{"compound": "TiO2(B)", "space_group": "C2/m", "system": "+1.5% uniaxial strain along [001]", "method": "r²SCAN", "cell volume per atom [Å³ per atom]": 12.0, "experiment": "unstrained TiO2 (P42/mnm): volume 10.41 Å³/atom (diffraction)"}
{"compound": "CaCu2AlS4", "space_group": "I-42m", "method": "PBEsol", "remark": "doubtful", "e-ph resistivity at room temperature (I ∥ ab) [μΩ cm]": 111.3, "phonon-limited resistivity along the c axis at room temperature [μΩ cm]": 321.0, "electron-phonon coupling constant λ": 0.604, "electronic mean free path at room temperature [nm]": 2.694}
{"compound": "KLi2F3", "space_group": "I4/mmm", "method": "r²SCAN", "cell volume per atom [Å³ per atom]": 11.3}
{"compound": "CuGePS", "space_group": "No. 160", "system": "under +2.25% shear between [11̄00] and [112̄0]", "method": "HSE06", "remark": "doubtful", "theoretical min. direct gap [eV]": 0.603}